First-principles data

We ran PET-OMat-S (machine-learned potential) on NbVTe5 (No. 38) and found that its volume is 35.0 Å³ per atom.
When Cd4SSe2Te (P3m1) (-1% biaxial strain in the (0001) plane) is calculated with PET-OMat-S (machine-learned potential), the volume is 30.1 Å³ per atom.
We ran RPBE on ordered CoGa0.5Al0.5 (No. 123) (+2% isotropic strain within the (110) plane) and found that its volume is 12.4 Å³ per atom.
When MnCd3O4 (No. 221) is calculated with GGA-PBEsol, the volume is 12.5 Å³ per atom.
When silicon-I is calculated with optB88-vdW, the volume is 20.4 Å³ per atom. In the lab, it shows a volume of 20.02 Å³/atom (300 K, diffraction).
When AlIn2P3 (No. 156) is calculated with GFN1-xTB (tight binding), the volume is 24.6 Å³ per atom.
We ran GGA-PBE on Pd2Pt2GeSi (P-6m2) and found that its volume is 15.0 Å³ per atom.
When α-ThSi2-type lanthanum disilicide is calculated with PET-MAD-S 1.6 (machine-learned potential), the volume is 21.5 Å³ per atom.
When L12 Ni3Mn (Pm-3m) is calculated with SCAN, the volume is 11.0 Å³ per atom. Experimentally, Ni3Mn (Pm-3m) has a volume of 11.60 Å³/atom (diffraction).
When Ga3PAs2 (No. 44) is calculated with TPSS, the volume is 22.3 Å³ per atom.
We ran DFT-LDA on ordered Co2In0.5Al0.5 (No. 187) and found that its volume is 12.0 Å³ per atom.
When NbZrTa2O8 (P-4m2) is calculated with MACE-MPA-0 (machine-learned potential), the volume is 11.0 Å³ per atom.
We ran MACE-MPA-0 (machine-learned potential) on Al3SbAs2 (P3m1) and found that its volume is 25.2 Å³ per atom.
When Ga2Au (No. 225) is calculated with optB88-vdW, the volume is 20.0 Å³ per atom. In experiments on it, the volume is 18.57 Å³/atom (diffraction).
When titanium disulfide (No. 164) is calculated with PBE+D3(BJ), the volume is 18.0 Å³ per atom. In experiments on it, the volume is 19.14 Å³/atom (diffraction).
When ordered Mg0.4Zn0.6O (No. 44) (-3% isotropic strain within the (010) plane) is calculated with r²SCAN, the volume is 11.5 Å³ per atom.
When ordered In0.25Al0.75P0.5As0.5 (No. 6) (+1.6% isotropic strain within the (001) plane) is calculated with GGA-PBE, the volume is 24.0 Å³ per atom.
When cubic perovskite lead metastannate (No. 221) is calculated with r²SCAN, the volume is 13.6 Å³ per atom. As measured, PbSnO3 (Fd-3m) has a volume of 15.39 Å³/atom (diffraction).
We ran PET-OMat-S (machine-learned potential) on ZrCs4GeCl12 (No. 166) and found that its volume is 33.8 Å³ per atom.
When Ge9Si5 (No. 160) (+1.6% isotropic strain within the (0001) plane) is calculated with GFN1-xTB (tight binding), the volume is 24.0 Å³ per atom.
When Pb3Sn3S5Se (Cm) (-4.5% biaxial strain in the (001) plane) is calculated with GGA-PBEsol, the volume is 24.2 Å³ per atom.
We ran LAK on ordered AlP0.5Sb0.5 (No. 160) and found that its volume is 25.4 Å³ per atom.
We ran GGA-PBE on ordered In0.5Ga0.5N (No. 156) and found that its volume is 14.0 Å³ per atom.
We ran r²SCAN on SrAl2TiO6 (R32) (at 1.5 GPa) and found that its volume is 10.0 Å³ per atom.
When ordered AlP0.25As0.75 (No. 121) is calculated with GFN1-xTB (tight binding), the volume is 21.5 Å³ per atom.
When Ge3SiO8 (R-3) (-1.6% uniaxial strain along [1-100]) is calculated with MACE-MPA-0 (machine-learned potential), the volume is 8.6 Å³ per atom.
When Zn4HgAs3 (No. 123) is calculated with GGA-PBEsol, the volume is 20.2 Å³ per atom.
We ran GGA-PBEsol on calcite-type chromium borate (without spin polarization) and found that its volume is 8.2 Å³ per atom. As measured, CrBO3 (R-3c) has a volume of 8.59 Å³/atom (diffraction).
When CoNiAl2 (P21) (at 9 GPa) is calculated with r²SCAN, the volume is 11.4 Å³ per atom.
We ran GGA-PBEsol on GeSiCSn (No. 8) and found that its volume is 17.9 Å³ per atom.
We ran GGA-PBEsol on ordered Ge0.4Si0.6 (No. 12) and found that its volume is 21.2 Å³ per atom.
When PtSn3Se8 (No. 164) is calculated with DFT-LDA, the volume is 23.5 Å³ per atom.